Computed values

GFN1-xTB (tight binding) run on SiGe₅ in I4̄m2 (remark: without LO-TO splitting) finished: highest phonon wavenumber at q = 0 (without LO–TO splitting) = 315 cm⁻¹
PET-OMat-S (machine-learned potential) run on WSnCo₂O₇ in Cm (remark: without LO-TO splitting) finished: highest phonon wavenumber at q = 0 (without LO–TO splitting) = 932 cm⁻¹
MACE-MPA-0 (machine-learned potential) run on PtIrMoW in Pmm2 (remark: without LO-TO splitting) finished: highest phonon wavenumber at q = 0 (without LO–TO splitting) = 184 cm⁻¹
PBEsol run on Al₂GaIn₃P₆ in P3m1 (remark: without LO-TO splitting) finished: highest phonon wavenumber at q = 0 (without LO–TO splitting) = 445 cm⁻¹
Stillinger-Weber (force field) run on ordered ZnSe₀.₅Te₀.₅ in P3m1 (remark: without LO-TO splitting) finished: highest phonon wavenumber at q = 0 (without LO–TO splitting) = 314 cm⁻¹
PET-OMat-S (machine-learned potential) run on ZnCu₂GeTe₄ in I4̄2m, +3% [001] uniaxial strain (remark: without LO-TO splitting) finished: highest phonon wavenumber at q = 0 (without LO–TO splitting) = 211 cm⁻¹
MACE-MPA-0 (machine-learned potential) run on WSiC₂ in P3m1 (remark: without LO-TO splitting) finished: highest phonon wavenumber at q = 0 (without LO–TO splitting) = 729 cm⁻¹
PBEsol run on NiRuSi₄ in P4/mmm (remark: without LO-TO splitting) finished: highest phonon wavenumber at q = 0 (without LO–TO splitting) = 394 cm⁻¹
SevenNet-0 (machine-learned potential) run on Cr2MoO9 in Cmmm (remark: without LO-TO splitting) finished: highest phonon wavenumber at q = 0 (without LO–TO splitting) = 600 cm⁻¹
GFN1-xTB (tight binding) run on ordered AlP₀.₅As₀.₅ in Cm (remark: without LO-TO splitting) finished: highest phonon wavenumber at q = 0 (without LO–TO splitting) = 400 cm⁻¹
PBE run on PtCaSr₃O₆ in R3̄c (remark: without LO-TO splitting) finished: highest phonon wavenumber at q = 0 (without LO–TO splitting) = 564 cm⁻¹
PBE run on Cu2NI in I-4m2 (remark: without LO-TO splitting) finished: highest phonon wavenumber at q = 0 (without LO–TO splitting) = 680 cm⁻¹
r2SCAN run on 3C-aluminum nitride (remark: without LO-TO splitting) finished: highest phonon wavenumber at q = 0 (without LO–TO splitting) = 669 cm⁻¹; vs measured: AlN (F-43m): highest zone-centre phonon = 646 cm⁻¹ (film, infrared spectroscopic ellipsometry)
LDA run on SnAs₂Se₂Te₂ in R3m (remark: without LO-TO splitting) finished: highest phonon wavenumber at q = 0 (without LO–TO splitting) = 203 cm⁻¹
PBE+D3(BJ) run on Cd₂PCl in R3m (remark: without LO-TO splitting) finished: highest phonon wavenumber at q = 0 (without LO–TO splitting) = 296 cm⁻¹
MEAM (force field) run on Co₆FeMn in P4/mmm (remark: without LO-TO splitting) finished: highest phonon wavenumber at q = 0 (without LO–TO splitting) = 274 cm⁻¹
PBEsol run on PdLi₂H₄ in I4/mmm (remark: without LO-TO splitting) finished: highest phonon wavenumber at q = 0 (without LO–TO splitting) = 1902 cm⁻¹
PET-MAD-S 1.6 (machine-learned potential) run on ZnCdBi4Se8 in C2 (remark: without LO-TO splitting) finished: highest phonon wavenumber at q = 0 (without LO–TO splitting) = 214 cm⁻¹
PBE run on BaPI in Cc (remark: without LO-TO splitting) finished: highest phonon wavenumber at q = 0 (without LO–TO splitting) = 199 cm⁻¹
LDA run on AlGa₂As₃ in Imm2, +2% biaxial strain parallel to (001) (remark: without LO-TO splitting) finished: highest phonon wavenumber at q = 0 (without LO–TO splitting) = 352 cm⁻¹
PET-MAD-S 1.6+D3(BJ) (machine-learned potential) run on indium monosulfide (InS) in C2/m, +1% biaxial strain parallel to (001) (remark: without LO-TO splitting) finished: highest phonon wavenumber at q = 0 (without LO–TO splitting) = 300 cm⁻¹; vs measured: unstrained InS (Pnnm): highest zone-centre phonon = 317.6 cm⁻¹ (single crystal, 300 K, Raman scattering)
PBEsol run on Ba₂NI in R3̄m (remark: without LO-TO splitting) finished: highest phonon wavenumber at q = 0 (without LO–TO splitting) = 332 cm⁻¹
PET-OMAD-S (machine-learned potential) run on CdI2-type palladium ditelluride, +1.12% [11̄00]/[0001] shear strain (remark: without LO-TO splitting) finished: highest phonon wavenumber at q = 0 (without LO–TO splitting) = 180 cm⁻¹
RPBE run on B20 cobalt monogermanide (remark: without LO-TO splitting) finished: highest phonon wavenumber at q = 0 (without LO–TO splitting) = 278 cm⁻¹